DFT results

SnTiS<sub>4</sub> in P3m1, no. 156, -0.75% [11-20] uniaxial strain; PBE+D3(BJ); calculated band gap E<sub>g</sub>: 0.3 eV
NiPd<sub>2</sub>RuGe<sub>2</sub> in P-4m2, no. 115, +1% (001) biaxial strain; PET-MAD-S 1.6 (machine-learned potential); cell volume per atom: 15 Å³/atom
gamma-GaSe, +1.5% (0001) biaxial strain, out-of-plane dimension fixed; rVV10 (remark: doubtful: the gap is so narrow that the bands may be crossed or inverted); calculated minimum direct band gap: 0.069 eV; vs experiment: unstrained GaSe (R3m): band gap = 2.0 eV
MoZrSi<sub>4</sub> in P2, no. 3, -1.6% [001] uniaxial strain; DFT-PBE; maximum distance from Zr to its first-shell neighbors: 3.311 angstrom; average transverse strain: 0.320 %
NiNa<sub>2</sub>O<sub>2</sub> in I4/mmm, no. 139; DFT-PBEsol (remark: not the ground state); theoretical density: 3.264 g/cm3; mean distance to the closest neighbouring atom: 1.960 angstrom; length of lattice vector a: 3.412 angstrom; lattice parameter c: 11.95 angstrom; Na-site bond length averaged over the 5 nearest neighbours: 2.410 angstrom
CrBaSb<sub>2</sub> in I4/mmm, no. 139, at 6 gigapascals; DFT-PBEsol; cell volume per atom: 26 Å³/atom
zincblende BP in F-43m, no. 216, -3% [111] uniaxial strain; PET-OMat-S (machine-learned potential); strain-induced change in total energy: 13.02 meV/atom; uniaxial stress (+ tensile, − compressive): -11.91 GPa
Sr2HfSnO6 in P4/mbm; DFT-PBE; electron effective mass m*: 0.38 m₀
rutile TaO<sub>2</sub> in P4<sub>2</sub>/mnm, no. 136; DFT-PBEsol; density of states N(E) averaged over approximately E<sub>F</sub> ± 0.2 eV: 0.391 states/eV per atom
ordered W<sub>0.25</sub>Mo<sub>0.75</sub>S<sub>2</sub> in Pmm2, no. 25; GFN1-xTB (tight binding) (remark: doubtful: it relaxed to a cell whose proportions differ from the given one's by over 8%); electron effective mass m*: 0.83 m₀
CrB-type SrSi in Cmcm, no. 63; DFT-PBEsol; wavenumber of the lowest-lying optical phonon at the Brillouin zone centre (negative if imaginary): 110.1 cm^-1
ZrOS in F-43m, no. 216; DFT (r2SCAN); directional harmonic mean hole mass ⟨1/m<sub>h</sub>*⟩⁻¹: 0.550 m₀
Mo10Ge3Si3 in Fmm2, -2.4% uniaxial strain along [100]; MACE-MPA-0 (machine-learned potential); strain-induced change in total energy: 7.396 meV/atom; uniaxial stress (+ tensile, − compressive): -6.918 GPa
Pd<sub>2</sub>CoFe<sub>9</sub> in P4/mmm, no. 123; AM05; magnetization M: 2.2 μB per atom
cubic SrTiO3 in Pm-3m, started as Pm-3m; SevenNet-l3i5 (machine-learned potential); cell volume per atom: 12 Å³/atom; vs experiment: volume = 11.85 Å³/atom (diffraction)
γ-InSe in R3m, at 4.5 GPa; PET-OMAD-S+D3(BJ) (machine-learned potential) (remark: without LO-TO splitting); maximum zone-center phonon frequency (no LO-TO splitting): 248 cm^-1; vs experiment: InSe (gamma (layered), R3m) at ambient pressure: highest zone-centre phonon = 227 cm⁻¹ (Raman)